Computed values

Na2ThP2 (P-3m1, No. 164), uniaxially strained by +4.5% along [0001], zero transverse strain / DFT (PBEsol) / calculated band-gap energy: 1.29 eV
Al2SbAs (P-4m2, No. 115), (1,1) superlattice / PBEsol+D3(BJ) / calculated band-gap energy: 0.64 eV
CaGeBr4 (C2/m, No. 12) / hybrid DFT (HSE06) / calculated band-gap energy: 3.39 eV
Al3Rh3NiPd2Zn3 (Imm2, No. 44) / hybrid DFT (HSE06) / calculated band-gap energy: 0.00 eV
lithium indium telluride (P-3m1, No. 164) / r²SCAN+rVV10 / calculated band-gap energy: 0.48 eV [experiment: LiInTe2 (tetragonal, I-42d): band gap = 1.5 eV (direct)]
3R-tungsten disulphide (R3m, No. 160) / HLE16 / calculated band-gap energy: 1.27 eV [experiment: optical gap = 2.07 eV (3R)]
La2YHf (Pmmm) / hybrid DFT (HSE06) / calculated band-gap energy: 0.00 eV
Y3GaInN5 (Imm2) / DFT-LDA / calculated band-gap energy: 0.67 eV
Pb2SnCl6 (R-3m, No. 166), same cell size and shape as Pb2SnBr6 / r²SCAN+rVV10 (remark: doubtful: a control may not isolate what it is meant to, or may not be quite as described) / calculated band-gap energy: 2.48 eV
ScAg3As2O8 (C2/m), at 4 GPa / LAK / calculated band-gap energy: 1.64 eV
K2Li2ThO4 (C2/m, No. 12), -0.75% (001) biaxial strain / hybrid DFT (HSE06) / calculated band-gap energy: 4.63 eV
Cu3Au-type PtNi3, +2% (110) biaxial strain / hybrid DFT (HSE06) / calculated band-gap energy: 0.00 eV
Zr4V4SiGe3 (I4mm, No. 107) / DFT (r2SCAN) / calculated band-gap energy: 0.00 eV
HgZnSSe (R3m, No. 160) / ωB97X / calculated band-gap energy: 5.51 eV
Hf2ZrCN2 (P3m1, No. 156), uniaxially strained by +3% along [11-20], zero transverse strain / HSE12s / calculated band-gap energy: 0.00 eV
InGa3N4 (Amm2, No. 38) / r²SCAN0 / calculated band-gap energy: 2.93 eV [experiment: InGa3N4 (alloy, P63mc): band gap = 2.55 eV (film, 105 nm, 295 K, optical transmission)]
Sb2OSe2 (C2/m, No. 12) / HSE06+D3(BJ) / calculated band-gap energy: 1.26 eV
SiSn (P3m1) / DFT (PBEsol) / calculated band-gap energy: 0.29 eV
Mg2SeTe (P3m1), -1% biaxial strain in the (0001) plane / QSGW / calculated band-gap energy: 3.69 eV
Sc3GeSe2 (Immm, No. 71), +1.5% uniaxial deformation along [100] / TM / calculated band-gap energy: 0.00 eV
TaZrSi4 (Cm, No. 8) / hybrid DFT (HSE06) / calculated band-gap energy: 0.00 eV
In5GaP4Sb2 (C222, No. 21) / N12 / calculated band-gap energy: 0.15 eV
copper thiophosphate (I-42m, No. 121) / hybrid DFT (HSE06) / calculated band-gap energy: 2.12 eV
CaPtPb2O6 (Cmmm, No. 65), uniaxially strained by +4.5% along [100], zero transverse strain / hybrid DFT (HSE06) / calculated band-gap energy: 0.00 eV
Al4Se3S3 (Cm, No. 8), -1% uniaxial deformation along [001] / evGW0@PBEsol / calculated band-gap energy: 2.49 eV
NiMoF6 (R-3, No. 148) / PBEsol0 / calculated band-gap energy: 2.94 eV
lanthanum vanadate (I41/a, No. 88), same cell size and shape as LaTaO4 / r²SCAN+rVV10 / calculated band-gap energy: 3.45 eV [experiment: unstrained LaVO4 (monoclinic monazite, P21/c): band gap = 3.4 eV (powder, 300 K, diffuse reflectance)]
Ca2LuWO6 (C2/m) / hybrid DFT (HSE06) / calculated band-gap energy: 0.00 eV
BeCdSi2As4 (I-4, No. 82), uniaxially strained by -2.25% along [001], zero transverse strain / mBJ / calculated band-gap energy: 1.72 eV
V3SnN (Pm-3m, No. 221) / hybrid DFT (HSE06) / calculated band-gap energy: 0.00 eV
HfRuIrAl (F-43m, No. 216) / GW (G0W0 from HSE06) / calculated band-gap energy: 0.79 eV
SrAgSi3 (Fmm2) / HISS / calculated band-gap energy: 0.00 eV